DFT results

formula  space group  system  theory  result  measured
Ba2AgPd3Zn4  C222  -  DFT (PBEsol)  cell volume per atom 20.7 Å³/atom  -
V4CoNi3Si4  #25  -  hybrid DFT (HSE06)  electronic DOS in a window of about ±0.4 eV centered on the Fermi energy 0.305 states/eV per atom  -
TiO2  #194  -  DFT-LDA  cell volume per atom 23.6 Å³/atom  TiO2 (P42/mnm): volume 10.39 Å³/atom (diffraction)
KHg4Bi3  #123  (001)-plane biaxial strain: -4.5%  DFT (r2SCAN)  εzz (z normal to the (001) plane) 9.226 %  -
Ca2ScBiO6  #225  -  hybrid DFT (HSE06)  cell volume per atom 13.5 Å³/atom  -
ordered Ga0.625Al0.375N  #38  -  DFT (PBEsol)  cell volume per atom 11.0 Å³/atom  -
C2H8Cl2N4Te2Zn  #2  -  rVV10  CBM effective mass 1.74 mₑ  -
Ba3SiSe  Imma  -  vdW-DF-C09  cell volume per atom 41.6 Å³/atom  -
Ga2ScAlO6  C2/m  -  WC  directional harmonic mean hole mass ⟨1/mh*⟩⁻¹ 1.095 mₑ  -
C6H4Br2O2S  #7  (001)-plane biaxial strain: -2%  PET-MAD-S 1.6+D3(BJ) (machine-learned potential)  E(ε) − E(0) 0.637 meV atom⁻¹; average in-plane stress (tensile positive) -0.385 GPa  -
rock-salt BaO  #225  +4.5% [001]/[110] shear strain  DFT-LDA  E(ε) − E(0) 4.764 meV atom⁻¹; shearing stress (τ) 1.673 GPa  -
TlCu3Se2  #12  (001)-plane biaxial strain: +1.5%  r2SCAN50  cell volume per atom 20.6 Å³/atom  -